Simulation summary

## SnCu₃ in #194
MACE-MPA-0 (machine-learned potential) results
cell volume per atom: 14 Å3/atom
measured: SnCu3 (Cmcm): volume 14.28 Å³/atom (293 K, diffraction)

## 1T-germanium diiodide, freestanding sheet, 2 layers
rev-vdW-DF2 results
calculated minimum vertical band gap: 2.235 eV
measured: bulk GeI2 (P-3m1): band gap 2.59 eV (optical measurement)

## Al5PAs4 in R3m, (11-20) surface, 8.0 Å film
GGA-PBE results
IP: 5.4 eV

## Rh₂NdSi₂ in #139, (100) face, 6.0 Å film
GGA-PBE results
vacuum work function: 3.7 eV

## wurtzite magnesium oxide, (101̄0) face, 11.4 Å film
SevenNet-0+D3(BJ) (machine-learned potential) results
E_surf: 1.6 J m⁻²
measured: MgO (phase not stated): surface energy 1.2 J/m² (single crystal, effective cleavage initiation energy, approximate mean, precracked and tested at 77 K, double-cantilever beam cleavage)

## NiMo, film, in (101) orientation,, about 11 Å thick ({111} on the underlying cubic axes), with Co for the outermost Ni
GGA-PBEsol results
mean nearest-neighbour (NN) spacing: 2.543 Å
thickness d from the bottommost to the topmost atom: 8.455 Å
separation between a replacement atom and the closest atom in the rest of the thin film: 2.488 Å

## Nb₂CrCN₂ in #71, (001) face, 18.4 Å film
GGA-PBE results
total magnetic moment per atom: 0.4 μ_B/atom

## Nb₂Ti₂CN₃ in #139
DFT-LDA results
formation energy from the elements: -1.6 eV/atom